* CoMnLi₂As₂ (001) in P4̄m2, 18.7 Å film: PBE (remark: doubtful) average nearest-neighbour interatomic distance 2.497 Å, film thickness measured between the outermost atomic centers 16.41 Å, shortest nearest-neighbor distance 2.388 Å
* Ni₃Al₂Be in P3̄m1: PBE atomic volume 11 Å3/atom
* ZrHgS₃ (112̄0) in R3̄c, 13.2 Å film: WC (remark: doubtful: it includes the strain energy of another functional's geometry) surface energy per unit area 0.6 J m-2
* Fe6AlAsN2 in I-42m, (100) surface, 5.2 Å film: PBE average nearest-neighbour interatomic distance 1.925 Å, film thickness measured between the outermost atomic centers 4.142 Å, shortest nearest-neighbor distance 1.770 Å
* Ni₅PdFeMn in P4/mmm: PBEsol lattice constant a 3.580 Å, lattice constant c 7.075 Å, density ρ 9.354 g/cm^3, average nearest-neighbour interatomic distance 2.467 Å, mean Fe–neighbor distance (12 nearest neighbors) 2.474 Å
* Ge7Si5 in P3m1, Sb substituting for Si (site 4 of 5), 1 in 15: rev-vdW-DF2 (remark: doubtful: it includes the strain energy of another functional's geometry) energy of substitution 0.9 eV
* cubic Laves phase Pd₂Sr in Fd3̄m: AM05 density of states within about 0.4 eV of the Fermi energy 0.465 states/eV per atom
* HfLi₂F₆ (112̄0) in P3̄1m, 10.1 Å film: PBEsol E_vac − E_VBM 7.6 eV
* WGe₂ in I4/mmm, neutral tungsten vacancy, 48-atom cell, W-rich: PET-MAD-S 1.6 (machine-learned potential) formation energy 1.8 eV
* β-AlGaO₃ (100) in C2/m, 11.8 Å film: LAK theoretical bandgap 3.8 eV [measured: AlGaO3 (alloy, R-3c): band gap 6.45 eV (film, XPS energy-loss onset)]
* CrMoS₂Se₂ in P3m1: LDA (remark: doubtful: it includes the strain energy of another functional's geometry) ΔH_f -0.8 eV atom⁻¹
* vacancy-ordered double perovskite Cs₂TeCl₆ in Fm3̄m: PET-OMAD-S (machine-learned potential) ΔH_f -1.4 eV atom⁻¹